First-principles data

We ran DFT-r2SCAN on MgCdHgSe3 (Imm2) and found that its calculated lowest direct bandgap is 0.974 eV.
We ran DFT-HSE06 on Al₃InP₂As₂ (No. 38) and found that its calculated lowest direct bandgap is 1.939 eV.
We ran DD-RSH-CAM on ThO₂ (No. 225) (at 12 GPa) and found that its calculated lowest direct bandgap is 7.546 eV. Measurements on ThO2 (fluorite (cubic), Fm-3m) at ambient pressure find a band gap of 5.4 eV (single crystal, spectroscopic ellipsometry).
When B3 BeSe is calculated with LDA (VWN), the calculated lowest direct bandgap is 4.192 eV. Experimentally, it has a smallest direct gap of 5.5 eV (zincblende, direct gap at zone centre).
When anticotunnite Li₂S (-1% biaxial strain in the (100) plane) is calculated with DD-r2SCANH, the calculated lowest direct bandgap is 6.209 eV.
When K2NiF4-type TiSr₂O₄ (+2.25% shear strain between [001] and [110]) is calculated with DSH, the calculated lowest direct bandgap is 4.899 eV.
When BiLaO₂Te (No. 107) is calculated with DFT-HSE06, the calculated lowest direct bandgap is 1.839 eV and the m_h* (harmonic average over directions) is 0.521 m₀.
We ran DFT-HSE06 on NbNaK₂Se₄ (No. 121) and found that its calculated lowest direct bandgap is 2.385 eV and its m_h* (harmonic average over directions) is 0.872 m₀.